DFT results

Y2CTe (R-3m) / r2SCAN meta-GGA / bulk modulus B0 91 GPa
Cu2MgSnS4 (I-4), (112) surface / r²SCAN+rVV10 (remark: may be polar) / specific surface energy 0.70 J/m^2
Ca2FeCrO5 (Pnma) / Meep, on r²SCAN+U with the gap of HSE06 / extinction ratio of the wire grid at 248 nm 8.3 dB / optical transmission through the wire-grid polarizer (WGP) at 248 nm 74 %
indium monosulfide (InS) (P6_3/mmc) / HSE06+D3 / heat of formation -0.63 eV atom⁻¹; vs measured: InS (Pnnm): formation enthalpy = -33 kcal/mol, or -0.716 eV/atom (298 K)
Tl3Cu3Ta2S8 (C2) / r2SCAN meta-GGA / net magnetic moment μ 0.00 μB/atom
TiCo4Al3 (I4/mmm) / r2SCAN meta-GGA / majority-minus-minority spin polarisation of the current 0.00 % / lowest Drude plasma frequency in any crystal direction 0.77 eV / free-carrier plasma frequency along the direction where it is highest 4.74 eV / ρ × λ 17.3 10⁻¹⁶ Ω m² / (ρλ)_min (best transport axis) 11.7 10⁻¹⁶ Ω m² / highest ρλ among the transport axes 379.4 10⁻¹⁶ Ω m²
NaGaVO4 (P2/c) / r²SCAN+U / modulus of rigidity (G) 36 GPa / modulus of elasticity in tension 95 GPa
olivine cadmium orthogermanate / r2SCAN meta-GGA / calculated E_gap 1.71 eV; vs measured: band gap = 3.15 eV (indirect)
Y5Ir4Ge10(210) (P4/mbm) / r2SCAN meta-GGA / specific surface energy 1.42 J/m^2
zinc silicon phosphide (ZnSiP2) (P-4m2) / r2SCAN meta-GGA / heat of formation -0.36 eV atom⁻¹; vs measured: ZnSiP2 (I-42d): formation enthalpy = -0.321 eV/atom
La2Ni2In (P4/mbm) / r2SCAN meta-GGA / net magnetic moment μ 0.00 μB/atom
wolframite InTaO4 (P2/c) / HSE06 hybrid DFT (remark: without LO-TO splitting) / ω_max(Γ) 831 cm-1; vs measured: highest zone-centre phonon = 829 cm⁻¹ (powder, Raman scattering)
palladium metaarsenate (PdAs2O6) (P-31m), (0001) surface plane / r2SCAN meta-GGA / specific surface energy 0.93 J/m^2
Cu2SiTe3 (Cc) / HSE06 hybrid DFT / calculated minimum direct band gap 1.06 eV / crystal density 5.66 g/cm3 / formation energy ΔEcp relative to the most competing phases -5 meV/atom; vs measured: Cu2SiTe3 (cubic): density = 5.47 g/cm³ (possibly tetragonal)
Ba3SeO6 (R-3) / HSEsol / calculated E_gap 4.96 eV
Co3H (P6_3/mmc) / r2SCAN meta-GGA / heat of formation 0.05 eV atom⁻¹